As measured, Ba2MgSi2O7 (phase not stated) has a density of 4.26 g/cm³ (Eu-doped).
Q: What does r²SCAN give for Ba2MgSi2O7 (P-421m)?
A: The density is 4.24 g/cm^3, the energy relative to competing phases is -18 meV/atom and the cohesive energy per atom is 6.14 eV per atom.

Q: What does r²SCAN give for the (110) surface of RhB (Cmcm, No. 63)?
A: The E_vac − E_F is 4.93 eV.

Q: What does r²SCAN give for CsAlSiO₄ (F4̄3m, No. 216)?
A: The magnetic moment per atom is 0.00 μB per atom.

Q: What does r²SCAN give for Th2Ni7RhP (Amm2)?
A: The magnetic moment per atom is 0.00 μB per atom.

Q: What does HSE (33% exact exchange) defect energies in mass action give for GaAs containing 10^17 Zn atoms/cm³, grown at 875 °C and anion richness 0.45 (0 = anion-poor, 1 = anion-rich) (remark: an upper limit)?
A: The log₁₀ of the concentration of compensating charges in cm⁻³ is 12.

Task: estimate the r²SCAN+rVV10 result for rock-salt ScSe.
Answer: magnetic moment per atom 0.00 μB per atom

Q: What does DD-r²SCANH with spin-orbit coupling give for Rb₂PtAs₂ (Cmcm, No. 63)?
A: The minimum direct energy gap less the fundamental gap with the dielectric-dependent hybrid DD-r²SCANH is 0.02 eV.

Q: What does diode avalanche simulation with ionisation coefficients from HSE06-matched PBE bands and PBE phonons give for 0.97 um Ga₃InP₄ (dopant conc. 1E+16 cm-3)?
A: The breakdown voltage is 52.0 V.

Q: What does r²SCAN give for Cs₂Li₃TlO₄ (Ibam, No. 72)?
A: The magnetic moment per atom is 0.00 μB per atom.

Task: estimate the r²SCAN result for Ba2CuNiN2 (P21/c).
Answer: E_f -0.51 eV per atom

Q: What does optB86b-vdW give for CuCdI₃ (P3̄m1, No. 164)?
A: The E_f is -0.39 eV per atom.

Q: What does r²SCAN give for ThMnGe₃ (I4mm, No. 107)?
A: The largest atom-resolved magnetic moment is 1.95 Bohr magnetons, the magnetization is 0.17 T, the spin polarization ratio at the Fermi energy (absolute value) is 24 % and the energy advantage of parallel spin alignment over the best alternative arrangement is 50 meV per magnetic atom.

Q: What does the study of a defect (r²SCAN+rVV10, against HSE06's band edges) give for Be on B's site in zinc-blende BP (F-43m)?
A: The ΔE_f of the defect at midgap under optimal growth conditions for its formation is 0.88 eV.

Q: What does r²SCAN give for the (001) surface of Ba₂Sc₃Rh₉ (Immm, No. 71)?
A: The E_vac − E_F is 1.91 eV.

Task: estimate the r²SCAN+rVV10 result for NaScZrTe₄ (R3m, No. 160).
Answer: energy cost of exfoliation per unit area (ΔE_exf) 26.9 meV Å⁻² and exfoliation energy excluding the vdW contribution 11.6 meV Å⁻²

Task: estimate the DFT code (PBEsol) result for Al2O3: α-Al2O3 with 1 N added and 3 O removed, in charge state +1, structure 09f3fd.
Answer: E − E_start -0.03 eV

Experimentally, PbCu2O2 (C2/c) has a band gap of 1.7 eV (powder, optical measurement).
Q: What does HSE give for PbCu2O2 (C2/c)?
A: The theoretical smallest direct band-gap energy E_g,dir is 1.72 eV.

Task: estimate the r²SCAN result for NaAgSc₂O₄ (P3̄m1, No. 164).
Answer: magnetic moment per atom 0.00 μB per atom

Q: What does r²SCAN+rVV10 give for Tl₂BiCu₃Se₄ (P2₁/m, No. 11)?
A: The volume per atom is 23.4 Å^3/atom.

Q: What does r²SCAN give for PbZn26S27 (F-43m)?
A: The theoretical energy band gap is 1.56 eV.

Q: What does the Hubbard-I limit (on PBEsol, with multiplets scaled as the lanthanides' are) give for PuS (R3̄m, No. 166)?
A: The valency of the f-element ion within the Hubbard-I approximation is 3 and the Hubbard-I charge-transfer energy Δ_CT (filled bands → f shell) is 1.6 eV.

Q: What does r²SCAN give for TlAl(SO₄)₂ (P3̄, No. 147) (remark: without LO-TO splitting)?
A: The maximum zone-center phonon frequency (no LO-TO splitting) is 1276 cm-1.

Q: What does r²SCAN give for BaSrScAlPo₅ (Cmc2₁, No. 36)?
A: The volume per atom is 36.4 Å^3/atom.

Task: estimate the VASP (PBEsol with hybrid band edges) result for 750 °C-grown Ge with 10^20.5/cm³ Ga doping (remark: in holes, at the solubility limit).
Answer: common logarithm of the doping limit per cubic centimetre 20.54